Computed values

Within r2SCAN, WMo2C3 (P-6m2) (at a pressure of 3 GPa) is found to have a density of states within about 0.2 eV of the Fermi level of 0.178 states/eV per atom. Within r2SCAN, BaCaRu2O6 (Imm2) is found to have a density of states within about 0.2 eV of the Fermi level of 0.251 states/eV per atom, a spin polarisation near the Fermi level of -98.51 % and a largest spin moment on one atom of 1.066 μB. WC-type niobium(III) nitride ((0001)-plane biaxial strain: -3%) was studied in LAK, where its density of states within about 0.2 eV of the Fermi level equals 0.053 states/eV per atom, its energy relative to the unstrained cell equals 49.58 meV/atom and its mean in-plane stress, positive in tension equals -24.81 GPa. Within RPBE, Na2MgCd (P63/mmc) is found to have a density of states within about 0.2 eV of the Fermi level of 0.536 states/eV per atom. PbGe2SnTe5 (P3m1) was studied in vdW-DF, where its density of states within about 0.2 eV of the Fermi level equals 0.416 states/eV per atom. In experiments on unstrained AgNiO2 (2H hexagonal, charge-ordered sqrt3 x sqrt3 cell, P6322), the ordered moment is 1.522 μB (for Ni, 4 K, neutron powder diffraction). 3R-AgNiO2 (R-3m) (-2.4% uniaxial strain along [11-20]) was studied in WC, where its density of states within about 0.2 eV of the Fermi level equals 0.490 states/eV per atom, its mean Fermi velocity equals 2.469 10⁵ m/s, its spin polarisation near the Fermi level equals 60.14 % and its largest spin moment on one atom equals 0.640 μB. Within PBE, ZrSi4N5 (R-3m) is found to have a density of states within about 0.2 eV of the Fermi level of 0.241 states/eV per atom. ZrTiSi4 (F222) (uniaxial strain ε = -0.8% along [010]) was studied in PBE, where its density of states within about 0.2 eV of the Fermi level equals 0.357 states/eV per atom, its energy relative to the unstrained cell equals 0.985 meV/atom and its uniaxial stress, positive in tension equals -2.220 GPa.